First-principles data

We ran r²SCAN+rVV10 on ordered Ba2GeTe2.5Se1.5 (P1) and found that its static dielectric constant for point-charge screening is 13.5. We ran r2SCAN on a (121)-oriented Cu4Ga surface (I4/m) and found that its work function φ is 4.85 eV. When a neutral Sb vacancy in Sb4Se3S3 (Pmc21) (Sb-rich) is calculated with r²SCAN+rVV10, the ΔEf is 2.29 eV. We ran an optimally tuned hybrid (PBE-based, with a spin-orbit correction) on scheelite-type HfGeO4 and found that its theoretical band gap indirectness (E_dir − Eg) from the optimally tuned hybrid is 0.15 eV. When Cs4RhO5 (I4) is calculated with r2SCAN (remark: the magnetic order is undecided), the magnetization M is 0.30 μB per atom. We ran HSE06 on TbBiCl6 (Amm2) (remark: 4f levels left out) and found that its theoretical band gap is 4.04 eV. We ran HSE06 on CaBeO2 (I-42d) and found that its average volume per atom is 10.1 A^3/atom. When a (041)-oriented MgZr8 surface (Cmcm) is calculated with PBEsol, the work function φ is 3.64 eV. When a (010)-oriented ErNiSi3 surface (Cmmm) is calculated with the study of adsorption in the RPA (on RPBE's orbitals and structures), the energy of on-top H relative to its most favourable other adsorption site in the random phase approximation is -0.26 eV. We ran r²SCAN+rVV10 on 1T-HfSe2 and found that its average volume per atom is 25.2 A^3/atom. When HfNCl (R-3m) is calculated with the RPA on parting layers (on PBEsol's orbitals, with r²SCAN+D4's spacing and relaxation), the exfoliation energy in the random phase approximation is 12.1 meV Å⁻². When CaMgSiO4 olivine is calculated with r2SCAN, the average volume per atom is 12.1 A^3/atom. In experiments on CaMgSiO4 (Pnma), the volume is 12.20 Å³/atom (diffraction). We ran r²SCAN+U on FeZr7Mo8O32 (C2) and found that its theoretical band gap is 1.18 eV. When chalcopyrite AgAlTe2 is calculated with a fit to the RPA's screening (on r²SCAN's bands), the inverse range of the dielectric screening is 1.16 Å⁻¹. We ran r2SCAN on cubic double perovskite Ba2CaMoO6 and found that its theoretical direct band gap is 2.55 eV. We ran r2SCAN on GdGa6 (P4/nbm) and found that its largest atom-resolved magnetic moment is 7.12 Bohr magnetons, its magnetisation μ0M is 0.00 T, its absolute spin polarisation at the Fermi level is 0.00 % and its magnetic energy difference ΔE = E_other − EFM (lowest-energy other order) is -10 meV per magnetic atom. We ran HSE06 on NaGa(SO4)2 (C2/m) and found that its theoretical direct band gap is 6.92 eV. We ran r²SCAN+rVV10 on a (100)-oriented ErInF6 surface (Fm-3m) (remark: 4f levels left out) and found that its electron affinity (semilocal DFT) is 4.45 eV and its IE (semilocal DFT) is 11.21 eV. When a (11-21)-oriented WC-type CrC surface is calculated with r2SCAN (remark: on (11−21), O next to Cr, H to C), the dissociative chemisorption energy of H2O with fragments on neighbouring sites at the r²SCAN level is -1.17 eV. When BiCuW2O8 (C2/m) is calculated with r²SCAN+rVV10, the calculated density is 8.17 g/cc and the cohesive energy Ec is 5.77 eV atom⁻¹. We ran r²SCAN, harmonic on ordered Mg0.5Zn0.5Ag (Fm-3m) and found that its r2SCAN frequency of the lowest optical mode at Γ (negative values denote imaginary frequencies) is 98 cm^-1, its highest zone-centre mode frequency from r²SCAN, neglecting LO–TO splitting is 242 cm^-1, its DFT (r2SCAN) frequency of the lowest-lying period-doubling lattice mode (imaginary taken as negative) is 38 cm^-1, its r²SCAN minimum phonon frequency (negative if imaginary, otherwise set to 0) is 0 cm^-1, its maximum phonon frequency (r2SCAN) is 249 cm^-1 and its mean vibrational frequency from the r²SCAN functional is 132 cm^-1. We ran the study of doping limits (r²SCAN, against HSE06's band edges) on wurtzite-derived Zn3MoN4 and found that its n-type doping limit (E_CBM − EF) is 0.04 eV, its p-type pinning energy relative to the VBM is 0.96 eV and its minimum of the electron and hole doping limits is 0.04 eV. When cubic BaTiO3 (Pm-3m) is calculated with r²SCAN+rVV10, the average volume per atom is 12.6 A^3/atom. When it is measured, the volume is 12.87 Å³/atom (diffraction). When In2(BO2)(BO3) (P1) (spin-paired calculation) is calculated with r2SCAN, the heat of formation is -1.92 eV atom⁻¹.